First-principles data

* Co3ZrO5 (cobalt zirconium oxide) [P2_1/c]: r2SCAN+U+rVV10 calculated energy band gap 2.60 eV
* Zr6SnSi2 (zirconium tin silicide) [Pnnm]: DFT (r2SCAN) (remark: the magnetic order is undecided) magnetic moment 0.05 μB/atom
* SrAlSbO4 [P2_1/c]: DFT (r2SCAN) V/N 14.2 Å³ per atom
* CrTiMoO6 (chromium titanium molybdenum oxide) [P2_1/c]: PBEsol+DMFT at 600 K, paramagnetic largest instantaneous local magnetic moment along one axis from DMFT 3.07 μB, largest long-time local moment (z component, paramagnetic DMFT) 2.90 μB, paramagnetic bandgap Eg calculated with DMFT 0.4 eV
* Sr3Y2P4 (strontium yttrium phosphide) [C2/c]: DFT (r2SCAN) magnetic moment 0.00 μB/atom
* CoIr2S5 [P21/m], no spin: r2SCAN+rVV10 V/N 15.9 Å³ per atom
* FeO [C2/c]: hybrid DFT (HSE06) maximum local moment m_max 3.39 μB, volume magnetization μ0M 0.00 T, ferromagnetic stabilization energy relative to the lowest competing magnetic order -54 meV per magnetic atom [observed: FeO (Fm-3m): ordered moment 4.03 μB (for Fe, for the composition Fe₀.₉₉O, at 8 K, by neutron diffraction, on a powder)]
* Bi3ScMo2O12 (bismuth scandium molybdenum oxide) [C2/c]: hybrid DFT (HSE06) E (HSE06) 87 GPa, HSE06 shear modulus G 35 GPa, bulk modulus calculated with the HSE06 hybrid functional 58 GPa, acoustic impedance Z 26.6 MRayl
* BiScTe3 (bismuth scandium telluride) [P4/nmm]: r2SCAN+rVV10 calculated density 7.09 g cm⁻³, E_compound − E_competing phases 262 meV/atom, atomization energy per atom 3.45 eV/atom, electronic density of states at the Fermi level N(EF) 0.36 per eV per atom
* Co-Ru compound CoRu2 [P-3m1]: DFT (r2SCAN) E_form 0.08 eV/atom
* TiRuO4 (titanium ruthenium oxide) [P2_1/c]: r2SCAN+U V/N 10.6 Å³ per atom
* SbAsSe4 [P2_1/c]: r2SCAN+rVV10 V/N 26.5 Å³ per atom
* La2CuMnPO2Te [P4/nmm]: DFT (r2SCAN) magnetic moment 0.00 μB/atom
* SiTeS [Cc]: r2SCAN+rVV10 modulus of elasticity in shear 16 GPa, Young's modulus E 40 GPa
* CuNbO3(CO2) [P-3]: r2SCAN+rVV10 E_form -1.81 eV/atom
* Hf-Re-Ir compound Hf12Re3Ir49 [Fm-3m]: DFT (r2SCAN) magnetic moment 0.00 μB/atom
* MoS3 (molybdenum sulfide) [C2]: r2SCAN+rVV10 V/N 20.6 Å³ per atom
* ZrRu2O7 (zirconium ruthenium oxide) [P2_1/c]: r2SCAN+rVV10 calculated density 6.18 g cm⁻³, E_compound − E_competing phases 36 meV/atom, atomization energy per atom 5.79 eV/atom
* AgGeSb2 [Pm]: r2SCAN+rVV10 E_form 0.06 eV/atom
* HfInBiSe (hafnium indium bismuth selenide) [Cmm2]: r2SCAN+rVV10 V/N 24.8 Å³ per atom
* IrSF [R-3]: r2SCAN+rVV10 V/N 15.0 Å³ per atom
* Mg5SeS4(110) slab [I4/mmm]: DFT (r2SCAN) γ_surf 0.44 J/m^2
* Sr3(AsO4)2 [R-3m]: r2SCAN+rVV10 modulus of elasticity in shear 48 GPa, Young's modulus E 124 GPa
* Ba4Be4Si19 (barium beryllium silicide) [I-43m], (321) surface: DFT (r2SCAN) (remark: may be polar) γ_surf 1.19 J/m^2
* Ga3Al2N5 [C2]: DFT (r2SCAN) magnetic moment 0.00 μB/atom
* Cu: DFT (r2SCAN) compression modulus 163 GPa [observed: bulk modulus 140 GPa (fcc)]
* RuIrO5 (ruthenium iridium oxide) [Cc]: r2SCAN+rVV10 magnetic moment 0.00 μB/atom
* Ba2Ir2S5 (barium iridium sulfide) [P2/c]: DFT (r2SCAN) E_form -1.20 eV/atom
* Fe2AlB2 (iron aluminum boride) [I4_1/amd]: DFT (r2SCAN) E(lowest non-altermagnetic order) − E(lowest altermagnetic order) -69.5 meV per magnetic atom
* ScPdGe [P-62m]: DFT (r2SCAN) compression modulus 132 GPa
* SrFeSi2O6 [C2/c]: r2SCAN+U maximum local moment m_max 3.51 μB, volume magnetization μ0M 0.00 T, ferromagnetic stabilization energy relative to the lowest competing magnetic order -2 meV per magnetic atom
* GeIrF8 [P-1]: r2SCAN+rVV10 calculated density 5.84 g cm⁻³, E_compound − E_competing phases 31 meV/atom, atomization energy per atom 3.93 eV/atom